Simulation summary

We ran DFT-HSE06 on K3WS4 (space group Pnma) and found that its calculated band gap is 0.96 eV.
When Zr2GeAsS4 (space group P-3m1) is calculated with DFT-HSE06, the calculated band gap is 0.72 eV.
We ran DFT-r2SCAN on ordered K0.5Na0.5Sr2Ti2TaN6 (space group P4/nmm) and found that its calculated band gap is 0.62 eV.
We ran DFT-HSE06 on 3R-CuAlO2 and found that its calculated band gap is 3.52 eV.
When FeRuGa6 (space group Cmmm) is calculated with DFT-HSE06, the calculated band gap is 0.78 eV.
When Mg3W2N6 (space group C2/m) is calculated with DFT-r2SCAN, the calculated band gap is 1.39 eV.
When Y4Ta12O35S (space group Pm) is calculated with r2SCANh, the calculated band gap is 3.08 eV.
When ordered In0.25Ga0.75N (space group Cm) is calculated with DFT-HSE06, the calculated band gap is 2.21 eV. In the lab, In0.25Ga0.75N (alloy, P63mc) shows a band gap of 2.55 eV (film, 105 nm, 295 K, optical transmission).
When GdY16ScGa6O36 (space group Cm) is calculated with DFT-HSE06, the calculated band gap is 5.43 eV.
When Al4Si2C5 (space group P2_1/c) is calculated with HSEsol, the calculated band gap is 2.28 eV.
When K3TiS3 (space group Cmce) is calculated with DFT-HSE06, the calculated band gap is 1.96 eV.
When ZrW2O8 (space group C2) is calculated with G0W0 with spin-orbit coupling, the calculated band gap is 3.09 eV. As measured, ZrW2O8 (P213) has a band gap of 4.0 eV.
We ran DFT-HSE06 on Sr23MoSi7PO8 (space group Pm) and found that its calculated band gap is 0.54 eV.
When CeTh6HfO16 (space group F-43m) is calculated with DFT-HSE06, the calculated band gap is 3.60 eV.
We ran r2SCAN+rVV10 on BiSbS3 (space group R3m) and found that its calculated band gap is 0.77 eV.
We ran DFT-HSE06 on Y4Zr3N8 (space group P4_132) and found that its calculated band gap is 1.84 eV.
We ran DFT-r2SCAN on BiMo2O6 (space group C2/c) and found that its calculated band gap is 0.00 eV.
When SnN2 (space group Pa-3) is calculated with DFT-HSE06, the calculated band gap is 2.40 eV.
We ran DD-r2SCANH with spin-orbit coupling on RbCuZnS2 (space group I-4m2) and found that its calculated band gap is 3.19 eV.
When Na5PS4Br2 (space group Amm2) is calculated with DFT-HSE06, the calculated band gap is 3.86 eV.
When Bi7RuO8(NO3)8 (space group P2) is calculated with DFT-HSE06, the calculated band gap is 2.69 eV.
We ran DFT-HSE06 on ordered Sn0.2Ge0.4Si0.4 (space group C2/m) and found that its calculated band gap is 0.23 eV.
When LiCu2AsSe4 (space group I-4) is calculated with DFT-HSE06, the calculated band gap is 0.90 eV.
When AuAlF8 (space group P2_1) is calculated with DFT-HSE06, the calculated band gap is 3.60 eV.
When ordered MgSe0.75S0.25 (space group Pm-3m) is calculated with DD-RSH-CAM with spin-orbit coupling, the calculated band gap is 3.16 eV.
When AgBO2 (space group P2_1/c) is calculated with DFT-r2SCAN, the calculated band gap is 2.01 eV.
We ran DFT-HSE06 on Cs2WO4 (space group Fmm2) and found that its calculated band gap is 5.99 eV.
We ran DFT-HSE06 on Ag2MgSiS4 (space group I-4) and found that its calculated band gap is 2.94 eV.
When Rb3VO4 (space group Pnma) is calculated with DFT-r2SCAN, the calculated band gap is 4.48 eV.
We ran HSE06+D3 on SrCu2GeS4 (space group I-42m) and found that its calculated band gap is 1.75 eV. When SrCu2GeS4 (trigonal) is measured, the band gap is 2.8 eV.
We ran DFT-r2SCAN on PrHfO3F (space group Fd-3m) (remark: 4f levels left out) and found that its calculated band gap is 4.52 eV.
We ran DFT-HSE06 on ordered Ba0.75Ca0.25TiO3 (space group Im-3m) and found that its calculated band gap is 3.26 eV.